Simulation summary

D019 InTi$_{3}$, Pb replacing In, substituted fraction x = 1/6 | MS-B86bl (remark: doubtful: it includes the strain energy of another functional's geometry) | substitution energy 0.15 eV
Li3TaO4 (I-43m) | B3PW91 | calculated widest gap near the Fermi level 6.283 eV | calculated gap between filled and empty levels 6.283 eV; vs measured: Li3TaO4 (alloy, Fm-3m): band gap = 4.65 eV
AsCu$_{3}$Se$_{4}$ (#121), Cl replacing Se, substituted fraction x = 1/16 | PET-MAD-S 1.6 (machine-learned potential) | substitution energy -0.73 eV
AuCu2Sn3 (P-3m1), neutral Au interstitial, 36-atom cell | HSE12 | density of states within about 0.4 eV of the Fermi level 0.238 states/eV per atom